{"compound": "cubic TaTiFe4", "space_group": "F-43m, No. 216", "method": "DFT (PBEsol)", "average volume per atom [Å³ per atom]": 12.3}
{"compound": "SrSn2Te3", "space_group": "P-3m1", "method": "PET-OMAD-S (machine-learned potential)", "average volume per atom [Å³ per atom]": 33.2}
{"compound": "rhombohedral BaBiO3", "space_group": "R-3, No. 148", "method": "r2SCAN meta-GGA", "average volume per atom [Å³ per atom]": 16.6, "experimental value": "volume 16.58 Å³/atom (diffraction)"}
{"compound": "orthorhombic LuScTe2BrCl", "space_group": "Pmm2, No. 25", "system": "(001) in-plane biaxial strain of +3%", "method": "HSE06+D3", "average volume per atom [Å³ per atom]": 33.4}
{"compound": "alpha-NSe", "system": "at p = 2 GPa", "method": "DFT-LDA", "average volume per atom [Å³ per atom]": 15.2}
{"compound": "monoclinic Na2In2S3Se", "space_group": "C2, No. 5", "method": "DFT (PBEsol)", "average volume per atom [Å³ per atom]": 27.0}
{"compound": "tetragonal Si2CGe", "space_group": "P-4m2, No. 115", "method": "GFN1-xTB (tight binding)", "average volume per atom [Å³ per atom]": 16.3}
{"compound": "TaCu5Al4", "space_group": "P4/mmm", "method": "MS0", "average volume per atom [Å³ per atom]": 13.1}
{"compound": "rhombohedral ordered Pd3Te0.5Se1.5", "space_group": "R3, No. 146", "method": "PET-OMat-S (machine-learned potential)", "average volume per atom [Å³ per atom]": 20.0}
{"compound": "trigonal HfNi2P2", "space_group": "P-3m1, No. 164", "method": "WC", "average volume per atom [Å³ per atom]": 14.0}
{"compound": "tetragonal Nb2IrCu", "space_group": "P4/mmm, No. 123", "method": "MS2", "average volume per atom [Å³ per atom]": 15.2}
{"compound": "ZnSb2", "space_group": "I4122", "method": "r2SCAN meta-GGA", "average volume per atom [Å³ per atom]": 27.9}
{"compound": "rhombohedral NbV2C2", "space_group": "R-3m, No. 166", "method": "r2SCAN+rVV10+SOC", "average volume per atom [Å³ per atom]": 11.1}
{"compound": "cubic Ti2MoAu", "space_group": "Fm-3m, No. 225", "method": "sX-LDA", "average volume per atom [Å³ per atom]": 15.5}
{"compound": "HfNi5", "space_group": "Cmmm", "method": "DFT (PBEsol)", "average volume per atom [Å³ per atom]": 11.8}
{"compound": "Al3Ni2", "space_group": "Immm", "method": "DFT (PBEsol)", "average volume per atom [Å³ per atom]": 13.0}